First-principles data

When Ta3GeO8 (I-42m) is calculated with DFT (PBE), the calculated density is 8.861 g/cm³, the average nearest-neighbor distance ⟨d<sub>NN</sub>⟩ is 1.978 Å, the lattice constant a is 5.057 Å, the unit-cell edge length c is 10.90 Å and the mean radius of the first coordination shell around the tantalum site is 2.141 Å.
We ran DFT (PBEsol) on WSe<sub>3</sub> (P4/ncc, No. 130) and found that its ΔH<sub>f</sub> is -0.05 eV/atom.
When ScVAs<sub>3</sub>I<sub>3</sub> (Pm, No. 6) ((001) plane strained biaxially by -2.4%) is calculated with PBE+D3(BJ), the largest V–ligand distance in the first coordination shell is 2.846 Å and the relative change in the (001) interplanar spacing is 1.972 %.
We ran DFT-LDA on CuAu-ordered Ga<sub>2</sub>SbAs (+3.38% shear deformation between [110] and [001]) (remark: without LO-TO splitting) and found that its highest-frequency Γ mode without LO–TO splitting is 249 1/cm.
We ran DFT-LDA on Mn<sub>5</sub>FeSn<sub>2</sub> (Amm2, No. 38) ((010) plane strained biaxially by -2.4%) and found that its magnetic moment is 1.38 Bohr magnetons per atom.
We ran DFT (PBEsol) on Fe2Ge3Si (Fmm2) and found that its ΔH<sub>f</sub> is -0.21 eV/atom.
We ran DFT (PBEsol) on Ti<sub>2</sub>SiGe<sub>3</sub> (C222, No. 21) and found that its D(E) averaged from about 0.4 eV below to about 0.4 eV above E<sub>F</sub> is 0.357 states/eV per atom and its energy relative to the ordered C2 structure is -2.362 meV per atom.
When Nb<sub>2</sub>CAs MAX phase ((0001) plane strained biaxially by +0.75%) is calculated with MACE-MPA-0 (machine-learned potential), the volume is 14.7 Å³/atom.
We ran DFT (PBEsol) on MnFeCo<sub>3</sub>Ni<sub>3</sub> (R-3m, No. 166) and found that its volume is 10.6 Å³/atom.
We ran LDA (VWN) on a sheet of TiSSe and found that its D(E) averaged from about 0.2 eV below to about 0.2 eV above E<sub>F</sub> is 0.251 states/eV per atom.
We ran DFT-LDA on Ru<sub>2</sub>RhNi (P2/m, No. 10) (P = 5 GPa) and found that its volume is 12.4 Å³/atom.
We ran PET-MAD-S 1.6 (machine-learned potential) on AlIn<sub>2</sub>GaAs<sub>2</sub>Bi<sub>2</sub> (Pmm2, No. 25) and found that its Hill shear modulus is 24.10 GPa, its Young's modulus (Voigt–Reuss–Hill average) is 61.72 GPa, its ν<sub>H</sub> is 0.280, its isotropic aggregate V<sub>P</sub> is 3.577 km/s, its v<sub>t</sub> (polycrystal) is 1.976 km/s and its θ<sub>D</sub> from the mean sound velocity is 210.8 K.
We ran MACE-MPA-0 (machine-learned potential) on fcc Tl (+3% shear deformation between [001] and [110]) and found that its strain energy is 0.688 meV per atom and its shear stress σ<sub>s</sub> is 0.235 GPa.
When full-Heusler TiCo<sub>2</sub>Sn (+2% [110] uniaxial strain) is calculated with PET-OMat-S (machine-learned potential), the volume is 14.2 Å³/atom. In experiments on unstrained TiCo2Sn (Fm-3m), the volume is 14.02 Å³/atom (diffraction).
We ran hybrid DFT (HSE06) on WZ GaAs and found that its theoretical bandgap energy is 1.40 eV. Measurements on GaAs (sphalerite, F-43m) find a band gap of 1.43 eV (at Γ).
We ran PET-MAD-S 1.6 (machine-learned potential) on ZrWTe8 (P422) (-2% biaxial strain in the (110) plane) and found that its volume is 29.8 Å³/atom.
We ran DFT (PBEsol) on LuYAl2O6 (Imm2, orthorhombic) (using the LaYAl2O6 cell parameters) (remark: without LO-TO splitting) and found that its highest-frequency Γ mode without LO–TO splitting is 699 1/cm.
When PbTiN<sub>2</sub> (P4/nmm, No. 129) ((100) plane strained biaxially by -2.4%) is calculated with PET-OMAD-S (machine-learned potential), the volume is 13.6 Å³/atom.
We ran DFT (PBE) on PdAuSn8 (C222) (+1.5% biaxial strain in the (001) plane, other dimensions held) and found that its theoretical bandgap energy is 0.00 eV.
When B2 LiCl is calculated with r²SCAN+D4, the volume is 17.1 Å³/atom. In the lab, LiCl (Fm-3m) shows a volume of 17.00 Å³/atom (diffraction).
We ran vdW-DF-cx on a freestanding sheet of Zn<sub>2</sub>FeO<sub>6</sub> and found that its D(E) averaged from about 0.2 eV below to about 0.2 eV above E<sub>F</sub> is 1.197 states/eV per atom, its spin polarization near E<sub>F</sub> is 11.75 % and its maximum spin magnetic moment on a single atom is 2.158 μB.
We ran Stillinger-Weber (force field) on Cd<sub>6</sub>S<sub>3</sub>Se<sub>2</sub>Te (Cm, No. 8) and found that its Hill shear modulus is 32.68 GPa and its Young's modulus (Voigt–Reuss–Hill average) is 81.83 GPa.
We ran MS2 on Pt<sub>4</sub>GeSi<sub>3</sub> (R3m, No. 160) (remark: doubtful: it includes the strain energy of another functional's geometry) and found that its ΔH<sub>f</sub> is -0.38 eV/atom.
When SrO (P63/mmc) (started as P63/mmc) is calculated with MACE-MPA-0 (machine-learned potential), the volume is 21.1 Å³/atom. Experiment gives SrO (Fm-3m) a volume of 14.99 Å³/atom (diffraction).
When Cd<sub>5</sub>S<sub>4</sub>Te (R3m, No. 160) is calculated with DFT (PBE), the ΔH<sub>f</sub> is -0.59 eV/atom.
When BaCaSn<sub>2</sub>O<sub>6</sub> (P4/mmm, No. 123) is calculated with rigid-ion Morse (force field), the C<sub>44</sub> is 82.64 GPa, the ν<sub>H</sub> is 0.259, the isotropic aggregate V<sub>P</sub> is 6.615 km/s, the v<sub>t</sub> (polycrystal) is 3.774 km/s and the θ<sub>D</sub> from the mean sound velocity is 524.6 K.
We ran RPBE on NbRu<sub>2</sub>Ir (Fm-3m, No. 225) and found that its volume is 15.5 Å³/atom.
We ran SevenNet-0 (machine-learned potential) on ZrSiC<sub>2</sub> (P6<sub>3</sub>mc, No. 186) (remark: without LO-TO splitting) and found that its highest-frequency Γ mode without LO–TO splitting is 798 1/cm.
When Li<sub>2</sub>LaGa (Fm-3m, No. 225) is calculated with MACE-MPA-0 (machine-learned potential), the lowest ω<sub>opt</sub>(Γ) (< 0 if imaginary) is 101.8 1/cm.
When HfB2 (P6/mmm) (on the lattice of NbB2) is calculated with DFT (PBEsol), the average nearest-neighbor distance ⟨d<sub>NN</sub>⟩ is 2.001 Å and the mean bond length between the Hf site and its 12 nearest neighbours is 2.428 Å.
We ran DFT (r2SCAN) on Ni4In (P-6m2) (on the lattice of Cu4In) and found that its theoretical bandgap energy is 0.00 eV.
We ran SevenNet-0 (machine-learned potential) on Cu<sub>2</sub>NiPbS<sub>4</sub> (I-4, No. 82) and found that its lowest ω<sub>opt</sub>(Γ) (< 0 if imaginary) is 52.09 1/cm.